Calculated properties

- SnBiInTe$_4$, nanosheet: TPSS effective mass of electrons 0.27 m₀
- h-scandium(III) nitride: GGA-PBE atomic volume 13.5 Å³/atom; vs observed: ScN (Fm-3m): volume = 10.94 Å³/atom (diffraction)
- Ca$_2$AuAlO$_4$ (#123): MACE-MPA-0 (machine-learned potential) VRH shear modulus G 47.84 GPa, E$_{VRH}$ 126.2 GPa, elastic stiffness c11 223.7 GPa, elastic stiffness c12 169.0 GPa, elastic stiffness c13 36.51 GPa, elastic stiffness c33 172.6 GPa
- Co (Fm-3m): GGA-PBEsol net magnetization 1.60 μB/atom; vs observed: saturation moment per atom = 1.7 μB (close-packed cubic)
- KLiNb$_2$O$_6$ (#146): BLYP atomic volume 13.4 Å³/atom
- Hf$_2$Zr$_2$S$_3$Se$_5$ (#156), +1% biaxial strain in the (0001) plane: r²SCAN calculated smallest direct gap 1.292 eV
- SnSi$_7$ (#25), at 2 GPa: GGA-PBEsol atomic volume 21.1 Å³/atom
- HfZrGe$_2$O$_8$ (#82), +2.25% biaxial strain in the (100) plane: SevenNet-l3i5 (machine-learned potential) atomic volume 11.0 Å³/atom
- rhombohedral InGaAl2O6 (R3, rhombohedral), +0.75% biaxial strain in the (0001) plane: GGA-PBEsol cell parameter a 5.045 Å, length of lattice vector c 13.49 Å, D$_{calc}$ 5.602 g cm⁻³, average nearest-neighbor distance ⟨d$_{NN}$⟩ 1.922 Å, min. O–1NN distance 1.876 Å, longest O–X distance (X = first-shell neighbor) 2.136 Å
- W3Ta3Co7 (R3m): EAM (force field) B$_0$ 199 GPa
- GeSi2O6 (C222): PET-MAD-S 1.6 (machine-learned potential) atomic volume 14.5 Å³/atom
- TiTaAl$_2$ (#12), -0.75% uniaxial strain along [010]: LDA DOS within ~0.4 eV of E$_F$ 0.622 states/eV per atom
- AlInN2 (P3m1): rev-vdW-DF2 effective mass of electrons 0.12 m₀
- Ta$_3$CN$_2$ (#155): GGA-PBE (remark: doubtful: it includes the strain energy of another functional's geometry) ΔH$_f$ -0.85 eV per atom
- AlH3 (Pnnm), -1.5% biaxial strain in the (010) plane: PET-OMat-S+D3(BJ) (machine-learned potential) elastic strain energy 1.373 meV atom⁻¹, mean in-plane stress (negative in compression) -1.572 GPa
- NaCa$_2$LaTi$_4$O$_{12}$ (#111): r²SCAN effective mass of electrons 0.72 m₀
- In$_4$PbSi (#160): MACE-MPA-0 (machine-learned potential) minimum optical phonon frequency ω$_{min}$ at the Γ point (imaginary modes negative) 37.19 cm⁻¹
- K$_2$SnTe$_3$ (#64), -2.25% biaxial strain in the (010) plane: GGA-PBE cell parameter a 22.86 Å, cell length b 8.905 Å, length of lattice vector c 8.629 Å, D$_{calc}$ 4.384 g cm⁻³, average nearest-neighbor distance ⟨d$_{NN}$⟩ 3.039 Å, min. Sn–1NN distance 2.769 Å; vs observed: K2SnTe3 (Cmce): a = 23.151, b = 8.628, c = 8.654 Å (170 K, diffraction, on the paper's own axes)
- InGa$_3$Se$_2$S$_2$ (#156): PBE+D3(BJ) effective mass of electrons 0.14 m₀
- TaNbAl6 (Cmmm), -2.25% biaxial strain in the (010) plane: GGA-PBEsol DOS within ~0.2 eV of E$_F$ 0.135 states/eV per atom, elastic strain energy 17.99 meV atom⁻¹, mean in-plane stress (negative in compression) -8.595 GPa
- Pb2CGe (P63mc): PET-OMat-S (machine-learned potential) (remark: without LO-TO splitting) highest phonon wavenumber at q = 0 (without LO–TO splitting) 404 cm⁻¹
- HfSeTe, nanosheet, +4.8% biaxial strain in its plane: LDA (remark: without LO-TO splitting) highest phonon wavenumber at q = 0 (without LO–TO splitting) 192 cm⁻¹
- NiCu$_4$Al$_5$ (#12), on the lattice of AgCu4Al5: GGA-PBE average nearest-neighbor distance ⟨d$_{NN}$⟩ 2.506 Å, average of the 10 shortest interatomic distances from the Ni site 2.572 Å
- Na$_3$BiSe$_3$ (#198), at 0.5 GPa: GGA-PBE atomic volume 25.7 Å³/atom
- Sc$_2$InGaO$_6$ (#146), +2.4% uniaxial strain along [11-20]: GGA-PBEsol mean lateral strain ε$_{lat}$ -0.780 %
- Cs$_2$TaNbO$_6$ (#25), -1.2% biaxial strain in the (001) plane: WC (remark: doubtful) m$_h$* (harmonic average over directions) 1.553 m₀
- LaYPt$_4$Si$_4$ (#65), -0.5% uniaxial strain along [100]: r²SCAN DOS within ~0.2 eV of E$_F$ 0.343 states/eV per atom, elastic strain energy 0.134 meV atom⁻¹, stress along the uniaxial loading direction (positive for tension) -0.282 GPa
- AlB2-type niobium diboride (#191): LDA atomic volume 8.9 Å³/atom
- lithium nitride hydride (#88), +1% biaxial strain in the (100) plane: GGA-PBEsol m$_h$* (harmonic average over directions) 2.211 m₀, elastic strain energy 0.249 meV atom⁻¹, mean in-plane stress (negative in compression) 0.655 GPa
- ZrTa5CN5 (P3m1): GGA-PBEsol atomic volume 10.8 Å³/atom
- Ga2S3 (R-3c): HSE06@PBE calculated smallest direct gap 1.629 eV; vs observed: Ga2S3 (α, monoclinic, Cc): optical gap = 3.44 eV
- GeSb$_2$Se$_4$ (#160): rVV10 (remark: without LO-TO splitting) highest phonon wavenumber at q = 0 (without LO–TO splitting) 199 cm⁻¹